DFT results

Crystal; Space group; System; Method; Result; measured
Mo4SiSe8; F-43m; -; r2SCAN+rVV10; formation energy -0.65 eV per atom; -
SrCeV2O8; P21/c; -; r2SCAN+U; "shear modulus G 37 GPa; modulus of elasticity 98 GPa"; -
Nb3MoC3H; P4/mmm; -; r2SCAN; magnetization M 0.00 Bohr magnetons per atom; -
ScGaTi2NbSbO12; Cmm2; non-spin-polarized; r2SCAN; formation energy -2.80 eV per atom; -
ZnTaNbO6; P42nm; -; HSE06; "calculated minimum vertical gap between the valence and conduction bands 4.03 eV; calculated Eg (with SOC) 4.03 eV; density 7.01 g cm⁻³; ΔE vs. competing phases 22 meV atom⁻¹"; -
GaAl3As4; R3m; -; r2SCAN; formation energy -0.58 eV per atom; -
InSnAsSe; R3m; temperature: 300, bands: hse06, carriers: electrons, doping: 19; phonons at Γ and the response to a field (r2SCAN+rVV10); "static permittivity entered in the AMSET transport calculation 12.2; effective polar phonon energy 24 meV"; -
Cu2NiGeO4; P2/m; temperature: 300; r2SCAN+U; "four-phonon scattering fraction for heat-carrying modes at 300 K from the Boltzmann transport equation with r2SCAN+U 15.5 %; phonon mean free path at 50% cumulative lattice thermal conductivity at 300 K (BTE, r2SCAN+U) 110.9 nm; r2SCAN+U isotope effect P = κ_pure/κ_nat − 1 on the lattice thermal conductivity at 300 K 2.7 %"; -
ZnGaAs3; Pnn2; -; r2SCAN; "density 5.15 g cm⁻³; ΔE vs. competing phases 63 meV atom⁻¹; atomisation energy per atom 2.84 eV per atom"; -
Ba2CrO4; Pnma; -; r2SCAN+U; mean atomic volume 16.9 A^3/atom; Ba2CrO4 (Pna21): volume 16.76 Å³/atom (diffraction)
Tb5YN4; P-3m1; element: Y; PBEsol, harmonic; "lowest Γ-point optical phonon frequency (PBEsol, negative if imaginary) 32 cm^-1; ω_max(Γ) (PBEsol, no NAC) 506 cm^-1; minimum phonon wavenumber over wave vectors that double the unit cell (DFT-PBEsol, negative when imaginary) 11 cm^-1; most negative imaginary-mode wavenumber calculated with the PBEsol functional (0 if none) 0 cm^-1; maximum phonon frequency (PBEsol) 515 cm^-1; average phonon frequency (PBEsol) 235 cm^-1"; -
(1 0 0)-oriented KPOF5 surface; P-1; -; r2SCAN+rVV10; E_surf 0.23 J m⁻²; -
Sc3ZnAl7Ge; Pmmm; (113) surface; r2SCAN; E_surf 1.23 J m⁻²; -
Ba6SrBi3F8; P4/mmm; -; r2SCAN+rVV10; "shear modulus G 21 GPa; modulus of elasticity 54 GPa"; -
Ba5SnBr4; I4/m; -; r2SCAN; "RMS Fermi velocity vF,rms 5.25 10⁵ m/s; ωp (E ∥ a) 2.69 eV; intraband plasma frequency for b-axis polarisation 2.69 eV; Drude plasma frequency for E ∥ c 3.20 eV"; -
MgAl2Si4C6; P-3m1; -; r2SCAN; "density 3.14 g cm⁻³; ΔE vs. competing phases 97 meV atom⁻¹; atomisation energy per atom 5.79 eV per atom"; -
layered LiCrO2; R-3m; -; r2SCAN+U; formation energy -2.41 eV per atom; -
LiMg2Nb3B12; P6/mmm; -; r2SCAN; formation energy -0.53 eV per atom; -
WBO3; P63/m; -; r2SCAN+U; "calculated minimum vertical gap between the valence and conduction bands 4.06 eV; calculated Eg (with SOC) 3.70 eV"; -
AgAs2; P21/c; temperature: 600, bands: hse06, carriers: electrons, doping: 19; phonons at Γ and the response to a field (r2SCAN); "static permittivity entered in the AMSET transport calculation 17.7; effective polar phonon energy 11 meV"; -
Y2Sc4Si6O21; P21/c; -; r2SCAN; formation energy -3.45 eV per atom; -
K8ZnTe2Se4; I-4; -; HSE06+D3; mean atomic volume 29.3 A^3/atom; -
Ag2Pb2Te2S; R-3m; -; r2SCAN+rVV10; "shear modulus G 21 GPa; modulus of elasticity 56 GPa"; -
La2AcTaNb2O12; Cc; -; at 0 K, r2SCAN; "largest clamped electro-optic coefficient 77.00 pm/V; clamped (n³r)_max 841.0 pm/V; highest ratio of constant-strain n³r to relative permittivity along the field 8.02 pm/V"; -